Simulation summary

| Compound | Symmetry | Case | Method | Remark | Result | expt. |
|---|---|---|---|---|---|---|
| CsCl-type CuZr | - | - | PET-OMat-S (machine-learned potential) | - | volume 17.4 Å³ per atom | - |
| InBN₂ | P-4m2 | +0.5% [110] uniaxial strain | DFT (LDA) | - | energy relative to the unstrained cell 0.170 meV/atom; uniaxial stress, positive in tension 1.111 GPa | - |
| β-PtO2 | Pnnm | - | DFT (PBE) | - | longest distance from Pt to its first shell of neighbours 2.035 Å | - |
| α-Ti | - | - | SCAN | - | volume 17.2 Å³ per atom | volume = 17.64 Å³/atom (diffraction) |
| SnC | P6₃mc | - | PET-OMat-S (machine-learned potential) | - | elastic constant C44 79.32 GPa | - |
| BaCrSb₂ | I4/mmm | pressurized to 4 GPa | LAK | - | density of states within about 0.2 eV of the Fermi level 0.605 states/eV per atom; largest spin moment on one atom 3.633 μB | - |
| PbGe₂Se₃ | Immm | - | DFT (r2SCAN) | doubtful: it includes the strain energy of another functional's geometry | energy of formation -0.29 eV per atom | - |
| ScIn2GaN4 | P3m1 | - | PET-MAD-S 1.6 (machine-learned potential) | - | lowest optical phonon at the zone centre (negative if imaginary) 66.88 cm⁻¹ | - |
| ScNbC₂ | R-3m | biaxially strained by +0.5% in the (0001) plane | DFT (PBE) | - | density of states at the Fermi level 0.157 states/eV per atom; mean Fermi velocity 5.445 10⁵ m/s; energy relative to the unstrained cell 0.902 meV/atom; mean in-plane stress, positive in tension 2.408 GPa | - |
| Ni₃Pd₃Sn₂ | Pmm2 | - | DFT (PBEsol) | - | density 10.71 g/cm³; mean distance to the nearest neighbour 2.626 Å; lattice constant a 4.414 Å; lattice constant b 5.560 Å; lattice constant c 4.628 Å; mean distance from the Pd site to its 12 nearest neighbours 2.730 Å | - |
| CsKO | F-43m | - | DFT (LDA) | - | mean electron mass 0.35 electron masses | - |
| In₃P₂As | Pmm2 | +2% biaxial strain in (001), no Poisson relaxation | DFT (r2SCAN) | - | theoretical band gap 0.42 eV | - |